Calculated properties

TiTaGe₂Si₂ in C2, #5 / rev-vdW-DF2 (remark: doubtful: it includes the strain energy of another functional's geometry) / formation energy: -0.34 eV/atom
SnO₂ in I4̄, #82 / MACE-MPA-0 (machine-learned potential) / formation energy: -1.48 eV/atom [expt.: SnO2 (cassiterite, P42/mnm): formation enthalpy -577.63 kJ/mol (298 K)]
BeZn₅O₆ in P31m, #157 / MACE-MPA-0 (machine-learned potential) / formation energy: -1.76 eV/atom
Na₃LiSb₂Nb₂O₁₂ in R3, #146 / MACE-MPA-0 (machine-learned potential) / formation energy: -2.16 eV/atom
K5AuAs2 in P63/mmc / MS2 (remark: doubtful: it includes the strain energy of another functional's geometry) / formation energy: -0.44 eV/atom
BaAl₂TiO₆ in R3̄, #148 / MACE-MPA-0 (machine-learned potential) / formation energy: -3.12 eV/atom
Ga₄N₃As in Cm, #8 / PBE (remark: doubtful: it includes the strain energy of another functional's geometry) / formation energy: -0.08 eV/atom
Ti₃CoPt₂GeSi₂ in Amm2, #38 / PBEsol / formation energy: -0.90 eV/atom
SiSe2 in P3121 / PBE (remark: doubtful: it includes the strain energy of another functional's geometry) / formation energy: -0.30 eV/atom [expt.: SiSe2 (Ibam): formation enthalpy -180 kJ/mol (298 K, thermochemical tables)]
SnHgSeTe in R3m, #160 / PBEsol+D3 (remark: doubtful: it includes the strain energy of another functional's geometry) / formation energy: -0.08 eV/atom
RuNi in P4/mmm / SevenNet-l3i5 (machine-learned potential) / formation energy: 0.16 eV/atom
CsKBr₂ in P3̄m1, #164 / PBEsol / formation energy: -1.86 eV/atom
MoW₃Te₈, atomically thin sheet / revPBE (remark: doubtful: it includes the strain energy of another functional's geometry) / formation energy: -0.15 eV/atom
L11 CoPt / PET-OMat-S (machine-learned potential) / formation energy: -0.04 eV/atom [expt.: CoPt (P4/mmm): formation enthalpy -25 kJ/mol (thermochemical compilation)]
NbOSe in P6₃mc, #186 / SevenNet-l3i5 (machine-learned potential) (remark: doubtful: it includes the strain energy of another functional's geometry) / formation energy: -1.25 eV/atom
NbSeTe in P63mc, sheet, 1 layer / MACE-MPA-0 (machine-learned potential) (remark: doubtful: it includes the strain energy of another functional's geometry) / formation energy: -0.67 eV/atom
wurtzite AlSb / PBEsol / formation energy: -0.11 eV/atom [expt.: AlSb (zincblende, F-43m): formation enthalpy -50.2 kJ/mol (300 K)]
HfPtSi in Pnma / PBE (remark: doubtful: it includes the strain energy of another functional's geometry) / formation energy: -1.09 eV/atom
Hf₃TiC₄ in Cmmm, #65 / PBE / formation energy: -0.92 eV/atom
delta-WN in P-6m2 / LDA (remark: doubtful: it includes the strain energy of another functional's geometry) / formation energy: -0.72 eV/atom [expt.: formation enthalpy -24.5 kJ/mol (δ, WC-type, 298 K)]
vacancy-ordered double perovskite Rb2SnCl6 in Fm-3m / MACE-MPA-0 (machine-learned potential) / formation energy: -1.62 eV/atom [expt.: formation enthalpy -1529 kJ/mol (powder, 298 K, solution calorimetry)]
HfZrNbN₃ in I4mm, #107 / PBEsol / formation energy: -1.69 eV/atom
Rh₃Pt in Pm3̄m, #221 / PET-OMat-S (machine-learned potential) / formation energy: -0.02 eV/atom
Li₂VO₂F in C2/m, #12 / r2SCAN+D3(BJ) / formation energy: -2.71 eV/atom
TaNb₄N₅ in I4/m, #87 / PBE (remark: doubtful: it includes the strain energy of another functional's geometry) / formation energy: -1.01 eV/atom
Ga₅AlP₃N₃ in Cm, #8 / SevenNet-l3i5 (machine-learned potential) / formation energy: -0.32 eV/atom
Ba₂TiVO₆ in P4/mmm, #123 / PBE / formation energy: -2.90 eV/atom
Al6AsP2Sb3 in P31m / PET-MAD-S 1.6 (machine-learned potential) / formation energy: -0.39 eV/atom
BaCd₁₁ in I4₁/amd, #141 / vdW-DF-cx (remark: doubtful: it includes the strain energy of another functional's geometry) / formation energy: -0.20 eV/atom
Ba₂CaReS₆ in I4/m, #87 / PBE / formation energy: -1.30 eV/atom
Mg₂Zn₃O₅ in Cm, #8 / PBE+D3(BJ) (remark: doubtful: the cell isn't fully relaxed) / formation energy: -1.87 eV/atom
Bi₃SbI₁₂ in R3, #146 / PET-OMat-S+D3(BJ) (machine-learned potential) / formation energy: -0.76 eV/atom